{"formula": "Sn₃S", "sg": "Pmm2, #25", "case": "(001)-plane biaxial strain: +1%", "xc": "r2SCAN meta-GGA", "cell length a [Å]": 4.282, "lattice parameter b [Å]": 5.923, "lattice parameter c [Å]": 4.325, "mass per unit volume [g/cm3]": 5.877, "average nearest-neighbor distance [Å]": 2.820, "shortest Sn–X distance (X in the first shell) [Å]": 2.667}
{"formula": "CaCuFeGe₂", "sg": "I-4m2, #119", "case": "(001)-plane biaxial strain: -2.4%", "xc": "DFT (PBEsol)", "remark": "not the ground state", "cell length a [Å]": 3.958, "lattice parameter c [Å]": 10.50, "mass per unit volume [g/cm3]": 6.153, "average nearest-neighbor distance [Å]": 2.525, "shortest Ca–X distance (X in the first shell) [Å]": 3.083, "longest Ca bond length in the first coordination shell [Å]": 3.287}
{"formula": "Ca₂CuF₈", "sg": "C2/m, #12", "case": "(010)-plane biaxial strain: +1%", "xc": "r2SCAN meta-GGA", "cell length a [Å]": 9.575, "lattice parameter b [Å]": 7.155, "lattice parameter c [Å]": 4.483, "mass per unit volume [g/cm3]": 3.404, "average nearest-neighbor distance [Å]": 1.982, "shortest Ca–X distance (X in the first shell) [Å]": 2.252}
{"formula": "YOI", "sg": "R-3m", "case": "-1.2% biaxial strain in the (0001) plane", "xc": "r2SCAN+D3(BJ)", "cell length a [Å]": 3.857, "lattice parameter c [Å]": 32.20, "mass per unit volume [g/cm3]": 5.567, "average nearest-neighbor distance [Å]": 2.551, "shortest I–X distance (X in the first shell) [Å]": 3.120, "longest I bond length in the first coordination shell [Å]": 3.120}
{"formula": "AgCu₄NiSn₂", "sg": "Pm, #6", "xc": "r2SCAN meta-GGA", "cell length a [Å]": 5.486, "lattice parameter b [Å]": 4.338, "lattice parameter c [Å]": 5.531, "mass per unit volume [g/cm3]": 9.346, "average nearest-neighbor distance [Å]": 2.602, "conventional unit cell angle β [°]": 117.3}
{"formula": "Sr3GeO", "sg": "Pnma", "xc": "r2SCAN meta-GGA", "cell length a [Å]": 7.166, "lattice parameter b [Å]": 10.12, "lattice parameter c [Å]": 7.141, "mass per unit volume [g/cm3]": 4.507, "average nearest-neighbor distance [Å]": 2.691, "shortest Sr–X distance (X in the first shell) [Å]": 2.567, "experiment": "a = 7.133, b = 10.097, c = 7.145 Å (diffraction, on the paper's own axes)"}
{"formula": "Na₂ScInCl₆", "sg": "R3, #146", "case": "+1.5% axial strain in the [1-100] direction", "xc": "DFT (PBEsol)", "cell length a [Å]": 7.153, "lattice parameter c [Å]": 36.27, "mass per unit volume [g/cm3]": 2.624, "average nearest-neighbor distance [Å]": 2.597, "shortest Na–X distance (X in the first shell) [Å]": 2.707, "longest Na bond length in the first coordination shell [Å]": 2.982}
{"formula": "Nb₂NiAl₃", "sg": "P6₃/mmc, #194", "xc": "r2SCAN meta-GGA", "cell length a [Å]": 5.122, "lattice parameter c [Å]": 7.787, "mass per unit volume [g/cm3]": 6.108, "average nearest-neighbor distance [Å]": 2.569}
{"formula": "W6Ni7", "sg": "R-3m", "case": "+1.5% biaxial strain in the (0001) plane", "xc": "r2SCAN meta-GGA", "cell length a [Å]": 4.794, "lattice parameter c [Å]": 25.42, "mass per unit volume [g/cm3]": 14.90, "average nearest-neighbor distance [Å]": 2.478, "shortest Ni–X distance (X in the first shell) [Å]": 2.380, "longest Ni bond length in the first coordination shell [Å]": 2.889}
{"formula": "InGaAl2N4", "sg": "P3m1", "xc": "DFT (PBEsol)", "cell length a [Å]": 3.226, "lattice parameter c [Å]": 10.55, "mass per unit volume [g/cm3]": 5.144, "average nearest-neighbor distance [Å]": 1.929}
{"formula": "Bi2Te3-type diindium tritelluride", "xc": "r2SCAN+D3(BJ)", "cell length a [Å]": 4.268, "lattice parameter c [Å]": 29.34, "mass per unit volume [g/cm3]": 6.593, "average nearest-neighbor distance [Å]": 2.931, "shortest Te–X distance (X in the first shell) [Å]": 2.878, "longest Te bond length in the first coordination shell [Å]": 3.144, "experiment": "a = 4.27, c = 29.65 Å (tetradymite type, high-pressure phase); In2Te3 (sphalerite, F-43m): density 5.8 g/cm³ (high-temperature form)"}
{"formula": "Rb₂Te₅", "sg": "C2/m, #12", "xc": "HSE06 hybrid DFT", "cell length a [Å]": 11.74, "lattice parameter b [Å]": 9.345, "lattice parameter c [Å]": 5.781, "mass per unit volume [g/cm3]": 4.734, "average nearest-neighbor distance [Å]": 3.080, "conventional unit cell angle β [°]": 116.5, "experiment": "a = 12.144, b = 9.124, c = 5.75 Å (experimental cell quoted from ICSD 30734, on the paper's own axes)"}
{"formula": "CFN", "sg": "Imm2", "case": "at 1 GPa", "xc": "r2SCAN+D3(BJ)", "remark": "doubtful", "cell length a [Å]": 3.668, "lattice parameter b [Å]": 4.498}
{"formula": "Mg₂Ru₃O₈", "sg": "C2/m, #12", "xc": "DFT (PBEsol)", "remark": "doubtful", "cell length a [Å]": 10.69, "lattice parameter c [Å]": 4.962, "conventional unit cell angle β [°]": 109.3}
{"formula": "YCoZn₄", "sg": "F-43m, #216", "case": "at a pressure of 7.5 GPa", "xc": "r2SCAN meta-GGA", "cell length a [Å]": 7.004, "mass per unit volume [g/cm3]": 7.913, "average nearest-neighbor distance [Å]": 2.601, "shortest Co–X distance (X in the first shell) [Å]": 2.901, "longest Co bond length in the first coordination shell [Å]": 3.033, "ΔV/V0 [%]": -5.834}
{"formula": "Ru₆Cu₂IrCo₆", "sg": "Cm, #8", "case": "-1.6% axial strain in the [001] direction", "xc": "r2SCAN meta-GGA", "remark": "not the ground state", "cell length a [Å]": 4.557, "lattice parameter b [Å]": 7.925, "lattice parameter c [Å]": 10.51, "mass per unit volume [g/cm3]": 11.30, "average nearest-neighbor distance [Å]": 2.542, "shortest Co–X distance (X in the first shell) [Å]": 2.517}
{"formula": "Hf₂NbSe₃Te₃", "sg": "P3m1, #156", "case": "(0001)-plane biaxial strain: -1%", "xc": "r2SCAN+rVV10", "cell length a [Å]": 3.718, "lattice parameter c [Å]": 19.75, "mass per unit volume [g/cm3]": 7.512, "average nearest-neighbor distance [Å]": 2.732, "shortest Se–X distance (X in the first shell) [Å]": 2.627, "longest Se bond length in the first coordination shell [Å]": 2.661}
{"formula": "FeIr8", "sg": "I4/mmm", "case": "+2% biaxial strain in the (001) plane", "xc": "r2SCAN meta-GGA", "cell length a [Å]": 8.281, "lattice parameter c [Å]": 3.763, "mass per unit volume [g/cm3]": 20.51, "average nearest-neighbor distance [Å]": 2.703, "shortest Ir–X distance (X in the first shell) [Å]": 2.700, "longest Ir bond length in the first coordination shell [Å]": 2.771}
{"formula": "PtIrGeSi", "sg": "Pm", "xc": "r2SCAN meta-GGA", "cell length a [Å]": 5.535, "lattice parameter b [Å]": 3.605, "lattice parameter c [Å]": 6.135, "mass per unit volume [g/cm3]": 13.24, "average nearest-neighbor distance [Å]": 2.438, "conventional unit cell angle β [°]": 90.17}
{"formula": "fcc argon", "case": "at a pressure of 2 GPa", "xc": "HSE06+D3", "cell length a [Å]": 4.978, "mass per unit volume [g/cm3]": 2.151, "average nearest-neighbor distance [Å]": 3.520, "shortest Ar–X distance (X in the first shell) [Å]": 3.520, "longest Ar bond length in the first coordination shell [Å]": 3.520, "ΔV/V0 [%]": -27.70, "experiment": "Ar (fcc, Fm-3m) at ambient pressure: a = 5.32 Å; Ar (solid, Fm-3m) at ambient pressure: density 1.622 g/cm³ (solid at melting point)"}
{"formula": "Ta₂SnS₄Se₂", "sg": "P3m1, #156", "case": "(0001)-plane biaxial strain: -1.2%", "xc": "r2SCAN+D3(BJ)", "cell length a [Å]": 3.402, "lattice parameter c [Å]": 19.24, "mass per unit volume [g/cm3]": 6.602, "average nearest-neighbor distance [Å]": 2.545, "shortest Se–X distance (X in the first shell) [Å]": 2.660, "longest Se bond length in the first coordination shell [Å]": 2.665}
{"formula": "monoclinic barium bismuth oxide", "sg": "C2/m, #12", "case": "at a pressure of 6 GPa", "xc": "HSE06 hybrid DFT", "cell length a [Å]": 10.45, "lattice parameter b [Å]": 6.033, "lattice parameter c [Å]": 6.112, "mass per unit volume [g/cm3]": 8.341, "average nearest-neighbor distance [Å]": 2.212, "shortest Bi–X distance (X in the first shell) [Å]": 2.084, "experiment": "BaBiO3 (monoclinic distorted perovskite, C2/m): a = 6.182, b = 6.136, c = 8.663 Å (ceramic, 300 K, X-ray powder diffraction, on the paper's own axes); BaBiO3 (orthorhombic) at ambient pressure: density 7.88 g/cm³"}
{"formula": "C₉H₅N", "sg": "P-1, #2", "case": "at a pressure of 2 GPa", "xc": "r2SCAN+D3(BJ)", "cell length a [Å]": 3.546, "lattice parameter b [Å]": 8.412, "lattice parameter c [Å]": 10.02, "mass per unit volume [g/cm3]": 1.482, "average nearest-neighbor distance [Å]": 1.146, "shortest C–X distance (X in the first shell) [Å]": 1.079}
{"formula": "Hg₄ZnSe₄Te", "sg": "Imm2, #44", "case": "(001)-plane biaxial strain: -1%", "xc": "r2SCAN meta-GGA", "cell length a [Å]": 4.302, "lattice parameter b [Å]": 4.327, "lattice parameter c [Å]": 31.37, "mass per unit volume [g/cm3]": 7.458, "average nearest-neighbor distance [Å]": 2.638, "shortest Hg–X distance (X in the first shell) [Å]": 2.674}